ordered Hf0.5Ti0.5Se2 (C2, monoclinic)
functional: HSE06+D3(BJ)
remark: doubtful: the cells may differ in a second way, such as a distortion that only some of them made, so their differences needn't come from the stated change
calculated E_gap: 0.58 eV

Sn6Ge5Si (P3m1), -2.4% biaxial strain in the (0001) plane
functional: hybrid DFT (HSE06)
calculated E_gap: 0.00 eV

GdY3Sc4O12 (Pm, monoclinic)
functional: hybrid DFT (HSE06)
calculated E_gap: 6.32 eV

HfNb2WC4 (R3m, rhombohedral)
functional: hybrid DFT (HSE06)
calculated E_gap: 0.00 eV

IrCo8 (I4/mmm, tetragonal)
functional: AM05
calculated E_gap: 0.00 eV

W2TiS5Te (Cm, monoclinic)
functional: optB86b-vdW
calculated E_gap: 0.23 eV

Zn3N2 (P63/mmc)
functional: PBEsol+D3(BJ)
calculated E_gap: 0.00 eV
measured: Zn3N2 (cubic anti-bixbyite, Ia-3): optical gap = 1.31 eV (film, optical transmittance and reflectance)

SrMgAg2In2 (P-3m1, trigonal), under biaxial strain of +1% in the (0001) plane
functional: HSE12s
calculated E_gap: 0.00 eV

C28H14Cl2N4 (P-1, triclinic), under biaxial strain of +2.25% in the (001) plane
functional: rVV10
remark: doubtful: the gap is so narrow that the bands may be crossed or inverted
calculated E_gap: 0.04 eV

Ag5Se2Cl (C2/m, monoclinic), under biaxial strain of +2.4% in the (001) plane
functional: vdW-DF-C09
calculated E_gap: 0.46 eV

Al6Te2Se3S (P3m1, trigonal), under biaxial strain of +1% in the (0001) plane
functional: PBEsol+D3
calculated E_gap: 1.03 eV

V2O5 (Pnma)
functional: hybrid DFT (HSE06)
calculated E_gap: 3.54 eV
measured: V2O5 (orthorhombic layered (Pmmn)): optical gap = 2.3 eV (single crystal, 300 K, transmission EELS)

In4Ga2Te3Se3 (P3m1, trigonal), under biaxial strain of -2.4% in the (0001) plane
functional: rev-vdW-DF2
calculated E_gap: 0.47 eV

GaSc2N3 (Cmcm, orthorhombic), +3% biaxial (100) strain at constant perpendicular cell length
functional: BEEF-vdW
calculated E_gap: 1.23 eV

Zr5NbC2As2 (Amm2), on the lattice of Ti5NbC2As2
functional: vdW-DF2
calculated E_gap: 0.00 eV

CuCd2ScTe4 (Aem2, orthorhombic)
functional: B3PW91
calculated E_gap: 2.23 eV

Rb2TaNbO6 (Imm2, orthorhombic)
functional: DD-RSH-CAM
calculated E_gap: 4.78 eV

Co4Si (I4/m, tetragonal), in the ferromagnetic phase
functional: hybrid DFT (HSE06)
calculated E_gap: 0.00 eV

C4O2Se4 (P21/c)
functional: B3LYP
calculated E_gap: 3.84 eV

CuInOTe (P4/nmm)
functional: DFT-PBEsol
calculated E_gap: 0.00 eV

CdIn4Sb4S (R3m, rhombohedral)
functional: DFT-PBEsol
calculated E_gap: 0.00 eV

TaNbAsN (Cm, monoclinic)
functional: DFT (r2SCAN)
calculated E_gap: 0.00 eV

PdPt2NiGe2 (P3m1, trigonal)
functional: hybrid DFT (HSE06)
calculated E_gap: 0.00 eV

C5N4 (R3c, rhombohedral), under biaxial strain of +2% in the (11-20) plane
functional: DFT (LDA)
calculated E_gap: 5.97 eV